Simulation summary

Compound & Space group & Case & experiment & Theory & Remark & Result \\
\hline
ZrMoN$_{2}$ & P$\bar{3}$m1, #164 & uniaxially strained by +2% along [1$\bar{1}$00] & - & DFT (PBEsol) & - & DOS near E$_{F}$ (about ±0.2 eV) 0.338 states/eV per atom; avg. Fermi velocity v$_{F}$ 3.382 10⁵ m/s; energy relative to the unstrained structure 4.937 meV atom⁻¹; uniaxial stress (tension positive) 7.674 GPa \\
phenacite-type trigermanium tetranitride & - & P63 starting geometry & Ge3N4 (Fd-3m): highest zone-centre phonon = 856 cm⁻¹ (powder, Raman spectroscopy) & DFT (PBE) & without LO-TO splitting & highest-frequency Γ mode without LO–TO splitting 866 cm^-1 \\